{"formula": "NaIr(SO4)2", "sg": "P-3", "xc": "DFT-r2SCAN", "formation energy [eV per atom]": -1.35}
{"formula": "3R-TaS2", "xc": "optB86b-vdW", "V/N [Å^3/atom]": 19.4, "lab value": "TaS2 (Fmm2): volume 35.06 Å³/atom (diffraction)"}
{"formula": "Hg6In5", "sg": "P4/mmm", "xc": "DFT-r2SCAN", "ρ_calc [g cm⁻³]": 10.24, "E_coh [eV per atom]": 1.32, "density of states at the Fermi energy [per eV per atom]": 0.37}
{"formula": "CaHfBr6", "sg": "P-31m", "xc": "r²SCAN+D3", "V/N [Å^3/atom]": 34.5}
{"formula": "Li2O2", "sg": "P-62m", "xc": "DFT-r2SCAN", "ε_inf": 2.74, "wavenumber of the softest optical phonon [cm^-1]": 107, "highest phonon frequency at Γ with the non-analytical term correction [cm^-1]": 895, "Pekar factor 1/ε_∞ − 1/ε_0": 0.245}
{"formula": "CsSbO2", "sg": "C2/c", "case": "temperature: 300", "xc": "Boltzmann equation in PET-MAD, on a structure that the potential relaxed and DFT didn't", "directionally averaged lattice contribution to the thermal conductivity at 300 K (MLFF + BTE) [W m⁻¹ K⁻¹]": 1.48, "highest principal lattice thermal conductivity at 300 K from the Peierls–Boltzmann equation with a machine-learned force field [W m⁻¹ K⁻¹]": 2.63, "lowest directional lattice thermal conductivity at 300 K from the Boltzmann transport equation with a machine-learning interatomic potential [W m⁻¹ K⁻¹]": 0.64, "anisotropy factor κ_lat(max)/κ_lat(min) at T = 300 K from the BTE with MLIP force constants": 4.12, "MLIP-BTE average κ_lat at 300 K with no isotope scattering [W m⁻¹ K⁻¹]": 1.48, "mean relative phonon linewidth at 300 K (BTE, machine-learning potential) [%]": 3.8}
{"formula": "Mn5Si3-type Y5Si3", "xc": "r²SCAN+rVV10", "ρ_calc [g cm⁻³]": 4.47, "energy above the lowest-energy combination of other phases [meV per atom]": -53, "E_coh [eV per atom]": 5.32, "density of states at the Fermi energy [per eV per atom]": 0.51, "lab value": "density 4.514 g/cm³ (X-ray)"}
{"formula": "Na2O2", "sg": "P-62m", "xc": "DFT-HSE06", "calculated band gap [eV]": 3.98}
{"formula": "ScOI", "sg": "C2/m", "xc": "r²SCAN+D4", "formation energy [eV per atom]": -2.84}
{"formula": "Mg2W3O8", "sg": "P63mc", "xc": "DFT-r2SCAN", "formation energy [eV per atom]": -2.42}
{"formula": "LaSb5O12", "sg": "R-3m", "xc": "DFT-r2SCAN", "magnetic moment [μB/atom]": 0.00}
{"formula": "MgInN", "sg": "P4/nmm", "xc": "r²SCAN+rVV10", "V/N [Å^3/atom]": 17.9}
{"formula": "Ge2Sb2Se3S2", "sg": "Cm", "xc": "optB86b-vdW", "V/N [Å^3/atom]": 24.0}
{"formula": "GaBr2", "sg": "Pnna", "xc": "r²SCAN+rVV10 with independent particles and HSE06's gap", "IPA optical dielectric constant": 4.12, "Abbe number V_d": 19.0, "variation of the optical absorption onset with polarisation [eV]": 0.26, "absorption coefficient at 589 nm [per μm]": 0.00}
{"formula": "Cs7RbTe2S10", "sg": "P1", "xc": "DFT-HSE06", "calculated band gap [eV]": 2.24}
{"formula": "RbLiO", "sg": "Pnma", "xc": "DFT-r2SCAN", "magnetic moment [μB/atom]": 0.00}